Task: estimate the DFT-PBEsol result for a silicon dopant on a gallium site in intermetallic LiAg2Ga (space group Fm-3m, no. 225) (1 in 8).
Answer: density of electronic states g(E) within roughly 0.4 eV on either side of the Fermi level 0.265 states/eV per atom

Q: What does WC give for half-Heusler PtMnSb?
A: The density of electronic states g(E) within roughly 0.4 eV on either side of the Fermi level is 0.322 states/eV per atom, the spin polarization around the Fermi energy is 58.17 % and the largest atomic spin magnetic moment is 3.936 Bohr magnetons.
As measured, it has an ordered moment of 4.02 μB (half-Heusler, for Mn, spin moment only, XMCD sum rules).

Q: What does DFT-PBE give for a 2D sheet of Bi2AsSb3Se4Te5 (remark: doubtful)?
A: The VBM depth below vacuum is 4.9 eV.

Task: estimate the DFT-PBEsol result for wilkmanite (Ni3Se4) (space group C2/m).
Answer: mean atomic volume 16 Å³/atom
Experiment gives it a volume of 16.79 Å³/atom (diffraction).

Task: estimate the DFT-PBEsol result for a (100) slab of CuZrSiAs (space group P4/nmm, no. 129) (3.6 Å film).
Answer: specific surface energy 1.7 J m-2

Task: estimate the vdW-DF-cx result for a neutral missing molybdenum atom (next to 6 S) in WMoS3Se (space group P3m1, no. 156) (36-atom cell) (remark: doubtful: the moment doesn't fit the electron count, so bands are partly filled on this k-mesh).
Answer: total spin magnetic moment of the cell 1.36 Bohr magnetons and largest atomic spin magnetic moment 0.201 Bohr magnetons

Q: What does PBE+D3 give for a (110) slab of gallium phosphide (GaP) (3.8 Å film)?
A: The electron affinity (EA) is 3.8 eV.
As measured, it has an electron affinity of 3.45 eV (single crystal, (110) face, cleaved surface, approximate preliminary value, photoemission).

Q: What does PBE+D3(BJ) give for a neutral missing gallium atom (site 4 of 4) in gallium aluminum nitride Ga2AlN3 (space group Cm, no. 8) (24-atom cell, from the pure elements) (remark: doubtful: it includes the strain energy of another functional's geometry)?
A: The formation enthalpy is 7.4 eV.

Task: estimate the DFT-PBE result for the titanium molybdenum nitride TiMoN2 (space group P-3m1, no. 164).
Answer: lattice constant a 2.865 Å, unit-cell edge length c 5.572 Å, density 7.205 g/cm3, avg. NN distance r_NN 2.148 Å and shortest interatomic distance 2.133 Å

Task: estimate the DFT-PBEsol result for a (110) slab of indium lead telluride InPbTe2 (about 13 Å thick ({100} on the underlying cubic axes), with Sr for the outermost Pb).
Answer: avg. NN distance r_NN 3.087 Å, out-of-plane distance between the outermost atoms 9.964 Å and nearest-neighbour distance from a substitution site to the rest of the slab 3.155 Å

Q: What does DFT-PBEsol give for a zinc dopant on a boron site in InBaBO3F2 (space group P-62c, no. 190) (1 in 6)?
A: The lattice constant a is 5.087 Å, the unit-cell edge length c is 9.571 Å, the avg. dopant–NN distance (3 neighbors) is 1.815 Å and the lattice volume change on a per-atom basis is 2.162 %.

Task: estimate the PW91 result for a neutral silicon-on-carbon antisite defect in Si4Ge3C (space group P-43m, no. 215) (32-atom cell, from the pure elements) (remark: doubtful: it includes the strain energy of another functional's geometry).
Answer: formation enthalpy -1.7 eV

Q: What does DFT (LDA) give for the (100) surface of Au5Ag (space group C2/m) (21.5 Å film)?
A: The calculated band gap is 0.0 eV.

Q: What does optB88-vdW give for a (11-20) slab of ordered PbS0.5Se0.5 (space group R-3m, no. 166) (4.3 Å film) (remark: doubtful: it includes the strain energy of another functional's geometry)?
A: The specific surface energy is 0.3 J m-2.

Task: estimate the DFT-PBE result for the barium strontium hafnium oxide BaSrHf2O6 (space group Cmmm, no. 65).
Answer: polycrystalline shear modulus in the Voigt-Reuss-Hill approximation 97.43 GPa, Hill-averaged Young's modulus 241.4 GPa, maximum phonon frequency at Γ (simulation cell) 774.6 cm-1, Poisson's ratio ν_H in the Hill approximation 0.239, longitudinal wave speed c_L in a polycrystal 6.029 km s⁻¹ and v_t (polycrystal) 3.531 km s⁻¹

Task: estimate the DFT-PBEsol result for the (001) surface of rock-salt CsBr (space group Fm-3m) (10.8 Å film).
Answer: avg. NN distance r_NN 3.570 Å, distance between the top and bottom atomic planes of the slab 7.154 Å and shortest interatomic distance 3.564 Å

Task: estimate the WC result for a (11-20) slab of intermetallic RhCo (space group P-6m2, no. 187) (8.0 Å film).
Answer: total magnetic moment per atom 1.3 μB/atom

Q: What does SCAN give for the lithium copper zirconium antimonide LiCuZr4Sb6 (space group I-42m, no. 121)?
A: The density of electronic states g(E) within roughly 0.4 eV on either side of the Fermi level is 0.517 states/eV per atom.

Q: What does DFT-PBEsol give for a (100) slab of intermetallic FeCoNi (space group I4mm, no. 107) (6.1 Å film)?
A: The avg. NN distance r_NN is 2.372 Å, the distance between the top and bottom atomic planes of the slab is 4.756 Å and the shortest interatomic distance is 2.322 Å.

Task: estimate the WC result for a 2D sheet of MoW2Te4Se2.
Answer: average electron effective mass 0.42 m_e

Task: estimate the RPBE result for a (010) slab of niobium vanadium oxide NbVO5 (space group Cm, no. 8) (9.3 Å film) (remark: doubtful: it includes the strain energy of another functional's geometry).
Answer: specific surface energy 0.4 J m-2

Task: estimate the vdW-DF-cx result for a (010) slab of TaAlN2O (space group Cc, no. 9) (9.2 Å film).
Answer: VBM depth below vacuum 5.0 eV

Task: estimate the PBE+D4 result for a (110) slab of cubic cadmium selenide (space group F-43m, no. 216) (6.5 Å film).
Answer: electron affinity (EA) 4.1 eV
Experiment gives CdSe (P63mc) an electron affinity of 4.95 eV (approximate value).

Task: estimate the MACE-MPA-0 (machine-learned potential) result for the magnesium hafnium oxide MgHf2O5 (space group Cmcm, no. 63).
Answer: incompressibility 133 GPa

Q: What does HSE06@PBE give for a neutral strontium interstitial in PbSb2O6-type strontium metaantimonate (27-atom cell)?
A: The calculated largest energy gap near the Fermi level is 2.328 eV and the calculated occupied-unoccupied gap is 2.109 eV.
When undoped SrSb2O6 (P-31m) is measured, the band gap is 5.0 eV (powder, optical).

Q: What does DFT-PBE give for a (110) slab of sodium chloride (NaCl) (14.1 Å film)?
A: The electron affinity (EA) is 2.0 eV.
When NaCl (Fm-3m) is measured, the electron affinity is 0.5 eV (single crystal, from Ag vacuum threshold minus Ag contact barrier, internal photoemission threshold).

Task: estimate the DFT-PBE result for a (10-10) slab of ordered Mg0.5Zn0.5Se (space group P63mc, no. 186) (3.6 Å film).
Answer: VBM depth below vacuum 6.0 eV

Q: What does PET-MAD-S 1.6 (machine-learned potential) give for the (100) surface of Sc2InN3 (space group C2/m) (4.7 Å film)?
A: The specific surface energy is 2.7 J m-2.

Q: What does DFT-r2SCAN give for the ruthenium zinc silicide Ru2ZnSi (space group P4/mmm, no. 123)?
A: The density of electronic states g(E) within roughly 0.4 eV on either side of the Fermi level is 0.730 states/eV per atom.

Q: What does DFT-PBEsol give for a neutral F interstitial in GeSiO4 (space group C2221) (24-atom cell, from the pure elements) (remark: doubtful: it includes the strain energy of another functional's geometry)?
A: The formation enthalpy is 0.3 eV.

Task: estimate the PBE+D3 result for a 2D sheet of Bi4Sb2Te9 (space group C2/m, no. 12) (1 layer).
Answer: VBM depth below vacuum 5.1 eV

Q: What does DFT-r2SCAN give for indium(III) telluride (In2Te3) (space group Immm, no. 71)?
A: The density of electronic states g(E) within roughly 0.4 eV on either side of the Fermi level is 0.476 states/eV per atom.